- ludlockite PbFe4As10O22, +1% biaxial strain parallel to (001), zero out-of-plane strain: rVV10 (remark: not the ground state) largest on-site spin moment 3.924 Bohr magnetons, energy difference ΔE with respect to the unstrained lattice 0.712 meV per atom, mean in-plane normal stress in the tension-positive convention 0.737 GPa
- lead iron tantalate (P4/mmm, tetragonal): r²SCAN+SOC (remark: not the ground state; doubtful: the k-mesh, or the interpolation on it, may be too coarse) largest on-site spin moment 4.104 Bohr magnetons; vs experiment: Pb2FeTaO6 (alloy, R3m): ordered moment 3.08 μB (for Fe, 10 K, neutron powder diffraction)
- ordered CdMnSe0.5Te1.5 (P3m1, trigonal): DFT (LDA) largest on-site spin moment 4.256 Bohr magnetons
- C8H5NiS5 (P21, monoclinic): r²SCAN+rVV10 largest on-site spin moment 0.449 Bohr magnetons
- C12H11Cl3CoN6 (P-1), at 2 GPa: SCAN0 largest on-site spin moment 2.687 Bohr magnetons
- H4FeO2Br2 (C2/m, monoclinic), parallel spins: DFT-HSE06 largest on-site spin moment 3.654 Bohr magnetons
- BaFeS2O8 (P-3m1, trigonal), +1.5% [0001] uniaxial strain, lateral dimensions fixed: r²SCAN0 largest on-site spin moment 3.683 Bohr magnetons
- ErZrCo2 (Fm-3m, cubic), (110) in-plane biaxial strain of +1.5%: DFT-PBEsol largest on-site spin moment 2.603 Bohr magnetons, mean in-plane normal stress in the tension-positive convention 2.594 GPa